First-principles data

## Sr4ZnMg (P4/mmm)
SG4 results
volume per atom: 38.6 Å^3/atom

## LiYCu4 (F-43m)
DFT-PBEsol results
volume per atom: 14.5 Å^3/atom

## BaBeSi (Pnma)
DFT (r2SCAN) results
volume per atom: 25.6 Å^3/atom

## O2SSc2 (No. 164)
DFT (r2SCAN) results
volume per atom: 13.6 Å^3/atom
expt.: O2SSc2 (P63/mmc): volume = 13.43 Å³/atom (diffraction)

## AgK2Sb (No. 63), -1.5% strain applied along the [100] axis
PET-OMat-S+D3(BJ) (machine-learned potential) results
volume per atom: 32.5 Å^3/atom
expt.: unstrained AgK2Sb (C2221): volume = 33.97 Å³/atom (diffraction)

## As2MoNb (No. 156)
DFT (r2SCAN) results
volume per atom: 16.9 Å^3/atom

## TaVPt6 (Cmmm)
hybrid DFT (HSE06) results
volume per atom: 15.1 Å^3/atom

## Bi3GaO (No. 221)
DFT-PBEsol results
volume per atom: 23.8 Å^3/atom